Computed values

DFT-LDA gives ordered Sc0.5Al0.5YN2 (Cmmm) (remark: doubtful: the gap is so narrow that the bands may be inverted) an electron effective mass of 0.16 m₀.
DFT (PBE) predicts that rock-salt zirconium carbide (Fm-3m) has a density of electronic states g(E) within roughly 0.4 eV on either side of the Fermi level of 0.161 states/eV per atom.
In experiments on CaSe (Fm-3m), the band gap is 3.85 eV (NaCl structure, 2 K, indirect, X-Gamma). DFT (PBEsol) predicts that rock-salt CaSe (Fm-3m) has a calculated band gap Eg of 1.9 eV.
In experiments on RuAl (Pm-3m) at ambient pressure, the Poisson's ratio is 0.28 (polycrystal, experimental column of Table 8). DFT (PBEsol) gives B2 RuAl (Pm-3m) (at 12 GPa) an elastic tensor component C44 of 161.5 GPa, a Poisson's ratio (Voigt–Reuss–Hill average) of 0.286, a longitudinal acoustic velocity (polycrystalline average) of 7.310 km s⁻¹, a transverse acoustic velocity vT in polycrystalline form of 4.005 km s⁻¹ and a θD^el of 572.1 K.